With PBEsol, we obtain for the (100) face of YFePdSi2 (yttrium iron palladium silicide) [I-4m2] (5.9 Å thin film) (remark: doubtful) a surface energy of 2.09 J/m2.

Calculations on LaMnIn5 intermetallic [P4/mmm] with r²SCAN yield a density of states within about 0.4 eV of the Fermi level of 0.503 states/eV per atom, a spin polarisation near the Fermi level of -12.91 % and a largest spin moment on one atom of 3.903 μB.

Calculations on Mg_Cu in L12 AuCu3 (with 16.7% magnesium) with HISS yield a density of states within about 0.4 eV of the Fermi level of 0.241 states/eV per atom.

With HSE06, we obtain for HfNbTa2C4 [P-1] a calculated band gap of 0.00 eV.

Calculations on As5Ga3In3P [Cm] with r²SCAN yield a lattice constant a of 15.37 Å, a lattice constant b of 4.116 Å, a lattice constant c of 9.889 Å and a β of the conventional cell of 105.9 °.

With mBEEF, we obtain for neutral V_Al (next to 4 Co and 4 Ni) in Co2NiAl3 intermetallic [P4/mmm] (24-atom supercell, elemental reference states) (remark: doubtful: it includes the strain energy of another functional's geometry) a formation energy of 3.03 eV.

Calculations on the (010) surface of PtPdTe2Se2 [P21/c] (6.5 Å film) with sX-LDA yield an electron affinity of 5.59 eV.

With PBEsol, we obtain for the (110) surface of WPt2Ni2 [C2/m] (9.5 Å film) a work function of 5.12 eV.

With PBEsol, we obtain for a (11-20) film of TaNi2P2 (about 15 Å thick (on the ordered crystal's own axes), with Co for the outermost Ni) a density of states within about 0.2 eV of the Fermi level of 0.728 states/eV per atom, a spin polarisation near the Fermi level of -10.83 % and a largest spin moment on one atom of 0.338 μB.

Calculations on BrCl2LiMg [P21/m] with PET-OMat-S (machine-learned potential) yield a bulk modulus of 16 GPa.

With r²SCAN, we obtain for Li_Ag (site 2 of 4) in Ag5Al3 intermetallic [I4mm] (with 10% lithium) a density of states within about 0.4 eV of the Fermi level of 0.227 states/eV per atom.

Calculations on MgCrAlO4 [Imma] with rigid-ion Morse (force field) yield a bulk modulus of 205 GPa.

Calculations on the (001) surface of TiVGe [I4/mmm] (6.9 Å film) with optB88-vdW yield a density of states within about 0.2 eV of the Fermi level of 0.850 states/eV per atom.

With HSE06, we obtain for ordered In0.25Al0.75As0.75Sb0.25 [P3m1] a calculated widest gap near the Fermi level of 1.073 eV and a calculated gap between filled and empty levels of 1.073 eV.

With HSE06, we obtain for the (100) face of CuIn5 intermetallic [I4/mcm] (7.0 Å thin film) a work function of 4.01 eV.

With PBEsol, we obtain for Al_O (site 2 of 2) in SrNi4O8 (strontium nickel oxide) [R-3m] (1/16 substitution) a substitution energy of -1.56 eV.

Calculations on Si_Al (next to 4 Sb) in AlAsIn2Sb2 [P3m1] (with 25% silicon) with r²SCAN (remark: doubtful) yield a net spin moment of the cell of 0.199 μB and a largest spin moment on one atom of 0.045 μB.

Calculations on the (010) face of Rh5Al intermetallic [Cmmm] (11.4 Å thin film) with PBEsol yield a surface energy of 2.63 J/m2.

With HSE06, we obtain for the (010) face of Mg2CdO3 (magnesium cadmium oxide) [Cc] (10.1 Å thin film) a mean distance to the nearest neighbour of 1.962 Å, a distance between the film's outermost nuclei of 8.284 Å and a shortest distance between two atoms of 1.861 Å.

With vdW-DF, we obtain for CCuNO [P21/m] a volume of 14.6 Å³/atom.

With optB86b-vdW, we obtain for the (11-20) surface of HgSnBi2 [R-3m] (6.6 Å film) a work function of 4.07 eV.

With MS-B86bl, we obtain for a neutral Mo-on-Sn antisite in MoSn2 [I4/mcm] (24-atom cell, Mo-rich) (remark: doubtful: it includes the strain energy of another functional's geometry) a formation energy of 2.21 eV.

Calculations on Co2Cu5 intermetallic [C2/m] with PBEsol yield a magnetic moment of 0.43 μB/atom.

With r²SCAN, we obtain for Sc_W in nickel tungsten oxide [P2/c] (1/4 substitution) (remark: not the ground state) a lattice constant a of 4.499 Å, a lattice constant b of 5.517 Å, a lattice constant c of 4.981 Å, a mean distance from the doped site to its 6 nearest neighbours of 2.107 Å and a change in volume per atom of -2.838 %.

With r²SCAN, we obtain for neutral V_Sr in Sr3NiPtO6 (strontium nickel platinum oxide) [R-3c] (cell size N_atoms = 44) a net spin moment of the cell of 10 μB and a largest spin moment on one atom of 1.865 μB.

With r2SCAN+SOC, we obtain for the (100) face of SrAg4 intermetallic [I4/mmm] (6.4 Å thin film) (remark: doubtful) a density of states within about 0.2 eV of the Fermi level of 0.369 states/eV per atom.

With r²SCAN, we obtain for the (0001) face of tellurium [P3121] (6.0 Å thin film) an electron affinity of 5.55 eV. In experiments on Te (hexagonal, P3121), the electron affinity is 4.44 eV.

Calculations on the (100) face of Ru6Pt intermetallic [C2/m] (13.3 Å thin film) with vdW-DF yield a density of states within about 0.2 eV of the Fermi level of 1.228 states/eV per atom.

Calculations on the (010) face of ordered Mg0.5Cd0.5Se0.5Te0.5 [Cc] (4.4 Å thin film) with TM yield an electron affinity of 3.22 eV.

With LDA, we obtain for Cl_Se in Cd2S2SeSn [P3m1] (1/4 substitution) (remark: doubtful: it includes the strain energy of another functional's geometry) a substitution energy of -0.58 eV.

With HSE06, we obtain for gallium(III) arsenate [C2221] a volume of 15.8 Å³/atom. Measurements on GaAsO4 (P3121) find a volume of 13.61 Å³/atom (173 K, diffraction).

With HSE06, we obtain for Ge_Al in ordered In0.25Ga0.25Al0.5P [I-42m] (1/16 substitution) a calculated widest gap near the Fermi level of 2.071 eV and a calculated gap between filled and empty levels of 0.000 eV.